Computed values

ZnMoO4 (zinc molybdate) (space group C2/c, No. 15) by r²SCAN+rVV10 -> lattice constant a 6.372 Å, lattice constant b 12.32 Å, lattice constant c 4.742 Å, density 5.339 g/cm³, mean distance to the nearest neighbour 1.830 Å, β of the conventional cell 131.1 ° [experiment: ZnMoO4 (P-1): density = 4.34 g/cm³]
body-centered cubic molybdenum, silicon at a substitutional site, 1/32 substitution by r2SCAN -> lattice constant a 3.144 Å, mean distance from the doped site to its 8 nearest neighbours 2.737 Å, change in volume per atom -0.681 %
La3CrAlS7 (space group P6_3, No. 173) by r2SCAN -> lattice constant a 10.24 Å, lattice constant c 6.060 Å
chalcopyrite magnesium germanium arsenide, substitutional ruthenium on the magnesium site, 1/10 substitution by r2SCAN -> lattice constant a 5.926 Å, lattice constant c 11.15 Å, mean distance from the doped site to its 4 nearest neighbours 2.376 Å, change in volume per atom -0.725 %
WRu5Al4 (space group P4/mmm) by r2SCAN -> lattice constant a 3.002 Å, lattice constant c 15.10 Å, density 9.732 g/cm³, mean distance to the nearest neighbour 2.585 Å, shortest distance between two atoms 2.539 Å
NbWS4 (space group P1) by r²SCAN+D3(BJ) -> lattice constant a 5.640 Å, lattice constant b 6.334 Å, lattice constant c 6.527 Å
CaFeIrP2 (space group I-4m2), Sb substituting for P, 1 in 10 by r2SCAN (remark: doubtful: the cells may differ in a second way, such as a distortion that only some of them made, so their differences needn't come from the stated change) -> lattice constant a 3.894 Å, lattice constant c 11.03 Å, mean distance from the doped site to its 5 nearest neighbours 2.628 Å, change in volume per atom 10.88 %
SrPd2Ge2 (space group I4/mmm) by r2SCAN -> lattice constant a 4.402 Å, lattice constant c 10.28 Å, density 7.432 g/cm³, mean distance to the nearest neighbour 2.697 Å, shortest distance between two atoms 2.525 Å [experiment: a = 4.42, c = 10.104 Å (powder XRD)]
Hf3Cr2C2N3 (space group R3m, No. 160), substitutional phosphorus on the nitrogen site (site 1 of 3), 1/12 substitution by PBEsol -> lattice constant a 3.174 Å, lattice constant c 36.91 Å, mean distance from the doped site to its 6 nearest neighbours 2.410 Å, change in volume per atom 2.726 %
ScAl2GaO6 (space group R3), Zn substituting for Al (site 2 of 2), 1 in 8 by r2SCAN -> lattice constant a 4.998 Å, lattice constant c 13.49 Å, mean distance from the doped site to its 6 nearest neighbours 2.087 Å, change in volume per atom 1.568 %
BeZnTe2 (space group Cm) by r2SCAN -> lattice constant a 13.77 Å, lattice constant b 4.153 Å, lattice constant c 7.230 Å
Cu3Al (space group I4/mmm, No. 139), substitutional palladium on the copper site (site 2 of 2), 6.67% Pd doping by r2SCAN -> lattice constant a 3.685 Å, lattice constant c 7.218 Å, mean distance from the doped site to its 12 nearest neighbours 2.616 Å, change in volume per atom 1.685 %